orthorhombic BaIr$_2$Si$_2$ (space group Fddd, No. 70) / DFT-r2SCAN / real part ε$_1$ of the complex permittivity for 633 nm light: 4.9 / imaginary part of the dielectric function at 633 nm: 7.4
triclinic C$_7$H$_3$NF$_2$ (space group P$\bar{1}$, No. 2) / r2SCAN+rVV10 / formation energy per atom: -0.22 eV/atom
monoclinic KRh$_2$O$_4$ (space group Pm, No. 6) / DFT-r2SCAN / main component V$_{zz}$ of the EFG tensor at K: -3.96 ×10²¹ V/m² / potassium electric field gradient (EFG) asymmetry parameter: 0.67 / magnitude of the K quadrupole coupling constant: 5.77 MHz / highest K NQR frequency: 3.09 MHz
monoclinic CsAcSiSe$_4$ (space group P2$_1$/m, No. 11) / r2SCAN+rVV10 / minimum Si–Se interatomic distance: 2.24 angstrom / minimum Ac–Se interatomic distance: 3.12 angstrom / minimum Cs–Se interatomic distance: 3.64 angstrom
hexagonal SrIr$_6$SiSb$_3$ (space group P$\bar{6}$m2, No. 187) / DFT-r2SCAN / average Bader volume of Sr: 16.5 Å^3 / average Bader volume of Ir: 19.2 Å^3 / average Bader volume of Si: 7.6 Å^3 / average Bader volume of Sb: 18.2 Å^3
CaTiW(PO4)3 (space group Cc) / r2SCAN+U / formation energy per atom: -2.73 eV/atom
tetragonal Ag$_4$TeS$_4$ (space group I4/m, No. 87) / DFT-r2SCAN / minimum Ag–S interatomic distance: 2.44 angstrom / minimum Te–S interatomic distance: 2.62 angstrom
C15H10ClNO4S (space group P-1) / r2SCAN+rVV10 / electron effective mass at 30° from the normal to the bc plane: 1.2 mₑ / m$_e$* (9° from [110]): 2.3 mₑ
orthorhombic vanadium(III) oxide (space group Iba2, No. 45) / DFT-HSE06 / calculated minimum vertical gap between the valence and conduction bands: 2.37 eV [measured: V2O3 (C2/c): band gap 0.6 eV (at an unstated temperature)]
monoclinic Sr$_3$Cr$_2$ZrO$_9$ (space group C2, No. 5) / r2SCAN+U / number of 3d electrons per chromium atom in filled states: 3.9 / occupied Cr 3d band center relative to the valence band maximum: -3.27 eV / number of 4d electrons per zirconium atom in filled states: 1.9 / occupied Zr 4d band center relative to the valence band maximum: -3.72 eV / number of 2p electrons per oxygen atom in filled states: 5.0 / occupied O 2p band center relative to the valence band maximum: -2.75 eV
orthorhombic HfPd$_6$Pt$_5$ (space group Immm, No. 71) / DFT-r2SCAN / interband ε$_2$ at 3 eV: 13 / interband ε$_2$ at 5 eV: 6.3
trigonal AlRuIrO$_6$ (space group P$\bar{3}$1c, No. 163) / DFT-r2SCAN / number of 3p electrons per aluminum atom in filled states: 0.6 / normalized first moment of the occupied Al 3p projected density of states about E$_F$: -6.02 eV / number of 4d electrons per ruthenium atom in filled states: 5.8 / normalized first moment of the occupied Ru 4d projected density of states about E$_F$: -3.97 eV / number of 5d electrons per iridium atom in filled states: 6.6 / normalized first moment of the occupied Ir 5d projected density of states about E$_F$: -3.82 eV